{"formula": "KMgBO3", "sg": "C2/c", "xc": "r2SCAN", "atomic volume [A^3/atom]": 12, "observed": "KMgBO3 (P213): volume 13.30 Å³/atom (295 K, diffraction)"}
{"formula": "rhombohedral CdHg3Se3Te", "sg": "R3m, No. 160", "xc": "Stillinger-Weber (force field)", "G_VRH [GPa]": 19.70, "Young's modulus (Voigt–Reuss–Hill average) [GPa]": 52.17, "C11 [GPa]": 77.88, "C12 [GPa]": 36.12, "C13 [GPa]": 33.80, "C33 [GPa]": 81.30}
{"formula": "trigonal ordered GaTe0.5S0.5", "sg": "P-3m1, No. 164", "case": "+2.25% shear, axes [1-100] and [0001]", "xc": "rVV10", "remark": "without LO-TO splitting", "top zone-centre optical mode [cm⁻¹]": 286}
{"formula": "tetragonal Mo5Ru", "sg": "P4/mmm, No. 123", "xc": "HSE06", "calculated bandgap [eV]": 0.0}
{"formula": "YSc2InN4", "sg": "Pmmm", "xc": "TM", "remark": "doubtful", "hole conductivity effective mass (directional harmonic mean) [mₑ]": 0.603}
{"formula": "orthorhombic TaRh2B4", "sg": "Immm, No. 71", "case": "[001] axis strained uniaxially by +0.75%", "xc": "SOGGA11", "atomic volume [A^3/atom]": 10}
{"formula": "monoclinic MgAgSe2O6", "sg": "C2/m, No. 12", "xc": "optB86b-vdW", "electronic DOS in a window of about ±0.2 eV centered on the Fermi energy [states/eV per atom]": 0.249}
{"formula": "Zr4Si2CN", "sg": "P-3m1", "case": "-0.75% biaxial strain in the (0001) plane", "xc": "r2SCAN", "length of lattice vector a [angstrom]": 3.269, "c [angstrom]": 13.57, "crystal density [g/cm³]": 5.910, "mean nearest-neighbour (NN) spacing [angstrom]": 2.420, "d_min(Zr–first shell) [angstrom]": 2.279, "maximum distance from Zr to its first-shell neighbors [angstrom]": 2.295}
{"formula": "rhombohedral Zn5S3SeTe", "sg": "R3m, No. 160", "xc": "r2SCAN+D3(BJ)-ATM", "calculated bandgap [eV]": 0.8}
{"formula": "orthorhombic Au7Cu", "sg": "Fmmm, No. 69", "xc": "r2SCAN", "crystal density [g/cm³]": 17.73, "mean nearest-neighbour (NN) spacing [angstrom]": 2.802, "length of lattice vector a [angstrom]": 5.791, "b-axis lattice constant [angstrom]": 8.137, "c [angstrom]": 11.47, "mean distance between the gold site and the 12 closest atoms [angstrom]": 2.884}
{"formula": "orthorhombic K2SICl3Br2", "sg": "Fmm2, No. 42", "xc": "r2SCAN", "remark": "doubtful", "hole conductivity effective mass (directional harmonic mean) [mₑ]": 0.995}
{"formula": "tetragonal Ba2TlNbO6", "sg": "I4/m, No. 87", "xc": "PBEsol", "remark": "without LO-TO splitting", "top zone-centre optical mode [cm⁻¹]": 754}
{"formula": "orthorhombic Zr2MnCo6Sn3", "sg": "Immm, No. 71", "xc": "PET-OMat-S (machine-learned potential)", "enthalpy of formation [eV per atom]": -0.3}
{"formula": "cubic TiFeNiAl", "sg": "F-43m, No. 216", "xc": "PBEsol", "C12 [GPa]": 165.7, "C44 [GPa]": 116.8, "largest on-site spin moment [μ_B]": 0.180, "Poisson's ratio from the Hill-averaged bulk and shear moduli": 0.334, "polycrystalline longitudinal sound velocity [km s⁻¹]": 6.575, "transverse sound velocity v_t of the polycrystalline aggregate [km s⁻¹]": 3.286}
{"formula": "Pt3Ni2Ag", "sg": "P4/mmm", "xc": "r2SCAN", "remark": "doubtful", "G_VRH [GPa]": 72.58, "Young's modulus (Voigt–Reuss–Hill average) [GPa]": 194.5, "C11 [GPa]": 333.4, "C12 [GPa]": 120.6, "C13 [GPa]": 169.0, "C33 [GPa]": 245.9}
{"formula": "tetragonal Sr8BaLaZn2", "sg": "I4/mmm, No. 139", "xc": "r2SCAN", "atomic volume [A^3/atom]": 46}
{"formula": "tetragonal NbVSi", "sg": "P4/nmm, No. 129", "xc": "WC", "electronic DOS in a window of about ±0.2 eV centered on the Fermi energy [states/eV per atom]": 0.539}
{"formula": "monoclinic InSiTe2S", "sg": "C2, No. 5", "xc": "HSE06+D3(BJ)", "calculated direct gap E_g,dir [eV]": 1.498}
{"formula": "tetragonal ScCuOS", "sg": "P4/nmm, No. 129", "xc": "SCAN+rVV10", "remark": "doubtful", "electron effective mass m* [mₑ]": 1.50}
{"formula": "tetragonal K2LiIrCl6", "sg": "I4/m, No. 87", "xc": "HSE06", "Θ_D (elastic) [K]": 191.3}
{"formula": "tetragonal Ta3Ga", "sg": "P4/mmm, No. 123", "xc": "r2SCAN+SOC", "electronic DOS in a window of about ±0.2 eV centered on the Fermi energy [states/eV per atom]": 0.529}
{"formula": "TlSbF4", "sg": "C2", "case": "+2% biaxial strain in the (001) plane", "xc": "r2SCAN", "E_strained − E_unstrained [meV/atom]": 1.056, "average in-plane normal stress (+ tensile, − compressive) [GPa]": 0.433}
{"formula": "monoclinic V2MoRuN2", "sg": "C2, No. 5", "xc": "HSE06", "atomic volume [A^3/atom]": 11}
{"formula": "monoclinic MgHg2Se2Te", "sg": "Cm, No. 8", "xc": "LMBJ", "electron effective mass m* [mₑ]": 0.12}